Calculated properties

SnSe2O6 [P21/c] (-1.2% biaxial strain in the (100) plane) was studied in PBEsol, where its calculated E_g^dir equals 3.607 eV.

Within HSE06, Mg2LaNbO6 [I4/m, no. 87] is found to have a calculated E_g^dir of 2.975 eV.

Within evGW@r²SCAN, MgSiO3 [Ibam, no. 72] is found to have a calculated E_g^dir of 8.577 eV. Experiment gives MgSiO3 (enstatite, Pbca) a band gap of 8.8 eV (300 K, normal-incidence specular reflectance).

beta-cristobalite SiO2 [I-42d, no. 122] (under +1.5% shear between [110] and [001]) was studied in HSE06, where its calculated E_g^dir equals 7.577 eV, its E_strained − E_unstrained equals 0.310 meV/atom and its shear stress τ equals 0.418 GPa. Experiment gives unstrained SiO2 (P42/mnm) an optical gap of 8.75 eV (single crystal, 290 K, optical absorption threshold).

YScAu2O6 [P2/m, no. 10] was studied in evGW0@r²SCAN, where its calculated E_g^dir equals 2.444 eV.

Within HISS, ordered GaP0.8As0.2 [R3m, no. 160] is found to have a calculated E_g^dir of 2.551 eV and a hole effective mass m_h* harmonically averaged over directions of 0.243 m₀. Experimentally, GaP0.8As0.2 (alloy, F-43m) has a smallest direct gap of 2.44 eV (polycrystal, 1e+17 carriers per cm³, 300 K, electroreflectance).

Within r²SCANh, Pb2HgS3 [C2/m] is found to have a calculated E_g^dir of 1.766 eV.

Within revPBE0, kesterite-type Cu2ZnSnS4 (+2.4% isotropic strain within the (001) plane) is found to have a calculated E_g^dir of 1.908 eV.

KAs4O6I [P6/mmm] was studied in DD-RSH-CAM, where its calculated E_g^dir equals 5.053 eV.

Within HSE06, BaZnPt2O6 [Amm2, no. 38] is found to have a calculated E_g^dir of 2.551 eV.

Within HSE06, ZrAuAl [F-43m, no. 216] (-1% isotropic strain within the (001) plane) is found to have a calculated E_g^dir of 0.785 eV.

Within HSE12s, HgCdSe2 [R3m] is found to have a calculated E_g^dir of 0.567 eV.